DFT results

Compound; Symmetry; Case; Method; Remark; Result; observed
wittichenite (Cu₃BiS₃); -; -; HSE; -; "calculated smallest valence-to-conduction band separation at the same k-point 1.86 eV; calculated band-gap energy (incl. SOC) 1.29 eV"; "band gap 1.2 eV (indirect, approximate, optical absorption); Cu3BiS3 (P212121): smallest direct gap 1.18 eV (film, 80 K, optical absorption onset)"
CdMg₅S₆; No. 157; -; HSE; -; "calculated smallest valence-to-conduction band separation at the same k-point 4.12 eV; calculated band-gap energy (incl. SOC) 4.09 eV"; -
Cu(NH₃)₂(C₂N₃)₂; No. 14; -; HSE; -; calculated smallest valence-to-conduction band separation at the same k-point 4.03 eV; -
GdCN₂Cl; No. 11; -; HSE; -; "calculated smallest valence-to-conduction band separation at the same k-point 4.95 eV; calculated band-gap energy (incl. SOC) 4.45 eV"; -
Ag2CdGeTe2Se2; C2; -; HSE; -; calculated smallest valence-to-conduction band separation at the same k-point 0.79 eV; -
GaBe₂CuTe₄; No. 82; -; HSE; -; "calculated smallest valence-to-conduction band separation at the same k-point 1.83 eV; calculated band-gap energy (incl. SOC) 1.35 eV"; -
rhombohedral Bi₂Te₃; -; -; HSE; -; "calculated smallest valence-to-conduction band separation at the same k-point 0.90 eV; calculated band-gap energy (incl. SOC) 0.07 eV"; smallest direct gap 0.18 eV, band gap 0.15 eV (rhombohedral tetradymite, spectroscopy)
Ag3PO4; P-43n; -; HSE; -; calculated smallest valence-to-conduction band separation at the same k-point 1.91 eV; -
Na2Mo3Te3O16; C2; -; HSE06+D3; -; "calculated smallest valence-to-conduction band separation at the same k-point 3.78 eV; calculated band-gap energy (incl. SOC) 3.65 eV; ρ_calc 4.99 g/cm^3; energy relative to competing phases 12 meV/atom"; band gap 2.95 eV
Ag2MoO4; Fd-3m; -; HSE; -; "calculated smallest valence-to-conduction band separation at the same k-point 3.60 eV; calculated band-gap energy (incl. SOC) 3.51 eV"; optical gap 3.38 eV (the highest of five samples, the lowest being 3.30 eV, at an unstated temperature, by diffuse reflectance, on a powder)
monoclinic ZrLi₂O₃; No. 15; -; HSE; -; "calculated smallest valence-to-conduction band separation at the same k-point 5.60 eV; ρ_calc 4.20 g/cm^3; energy relative to competing phases 9 meV/atom"; smallest direct gap 5.5 eV (powder, UV-vis diffuse reflectance), density 4150 kg/m³ (298 K, theoretical density)
ordered CuGaTe₁.₅Se₀.₅; No. 5; -; HSE; -; "calculated smallest valence-to-conduction band separation at the same k-point 1.28 eV; calculated band-gap energy (incl. SOC) 1.09 eV"; -
Sr2ZnMoO6; I4/m; -; HSE; -; "calculated smallest valence-to-conduction band separation at the same k-point 3.91 eV; ρ_calc 5.80 g/cm^3; energy relative to competing phases 26 meV/atom"; -
Zr₅K₄O₁₂; No. 164; -; HSE; -; "calculated smallest valence-to-conduction band separation at the same k-point 4.64 eV; calculated band-gap energy (incl. SOC) 4.64 eV"; -
Ag₅SiO₄; No. 58; -; r²SCANh; -; "calculated smallest valence-to-conduction band separation at the same k-point 1.71 eV; calculated band-gap energy (incl. SOC) 1.56 eV; ρ_calc 7.42 g/cm^3; energy relative to competing phases 3 meV/atom"; -
KSbP₂S₆; No. 4; -; HSE; -; "calculated smallest valence-to-conduction band separation at the same k-point 3.17 eV; calculated band-gap energy (incl. SOC) 3.09 eV"; band gap 2.9 eV (powder, 295 K, UV-vis diffuse reflectance)
Bi₂O₂Se; No. 139; -; HSE; -; "calculated smallest valence-to-conduction band separation at the same k-point 2.19 eV; ρ_calc 9.55 g/cm^3; energy relative to competing phases -28 meV/atom"; -
defect chalcopyrite Al₂CdTe₄; -; -; HSE; -; calculated smallest valence-to-conduction band separation at the same k-point 2.58 eV; -
HgAg₄Ge₂S₇; No. 9; -; HSE; -; "calculated smallest valence-to-conduction band separation at the same k-point 1.65 eV; calculated band-gap energy (incl. SOC) 1.63 eV; ρ_calc 5.15 g/cm^3; energy relative to competing phases 2 meV/atom"; density 5.321 g/cm³ (monoclinic, X-ray density)
CaTm2Se4; Pnma; -; HSE; 4f levels left out; "calculated smallest valence-to-conduction band separation at the same k-point 1.98 eV; calculated band-gap energy (incl. SOC) 1.90 eV"; -
MgB₂O₄; No. 60; -; HSE; -; calculated smallest valence-to-conduction band separation at the same k-point 7.39 eV; -
Rh₂BaSi₉; No. 15; -; HSE; -; "calculated smallest valence-to-conduction band separation at the same k-point 0.54 eV; calculated band-gap energy (incl. SOC) 0.34 eV"; -
ZnGeO₃ ilmenite; -; -; HSE; -; "calculated smallest valence-to-conduction band separation at the same k-point 4.64 eV; ρ_calc 6.25 g/cm^3; energy relative to competing phases 37 meV/atom"; -
Cr₂MgSe₄; No. 227; -; HSE; -; "calculated smallest valence-to-conduction band separation at the same k-point 2.12 eV; calculated band-gap energy (incl. SOC) 1.42 eV"; -
Nb₂Y₅O₁₂; No. 12; -; HSE; -; calculated smallest valence-to-conduction band separation at the same k-point 1.73 eV; -
HgCuAgGeS₄; No. 82; -; HSE; -; "calculated smallest valence-to-conduction band separation at the same k-point 1.07 eV; calculated band-gap energy (incl. SOC) 1.06 eV"; -
PtCaTeO₆; No. 149; -; HSE; -; calculated smallest valence-to-conduction band separation at the same k-point 4.28 eV; -
Cu2MgSiSe4; I-4; no spin; HSE; -; "calculated smallest valence-to-conduction band separation at the same k-point 2.20 eV; ρ_calc 4.61 g/cm^3"; Cu2MgSiSe4 (phase not stated): density 4.676 g/cm³ (single crystal, orthorhombic, calculated from X-ray cell)
MgPm₂Se₄; No. 227; -; HSE; 4f levels left out; "calculated smallest valence-to-conduction band separation at the same k-point 1.87 eV; calculated band-gap energy (incl. SOC) 1.74 eV"; -
Ga₇Cu₈BiO₁₆; No. 1; -; HSE; -; calculated smallest valence-to-conduction band separation at the same k-point 2.03 eV; -
Cd3BeTe4; I-42m; -; r²SCAN+rVV10; -; calculated smallest valence-to-conduction band separation at the same k-point 1.68 eV; -
AlInZnS₄; No. 82; -; HSE; -; "calculated smallest valence-to-conduction band separation at the same k-point 3.34 eV; calculated band-gap energy (incl. SOC) 3.31 eV"; -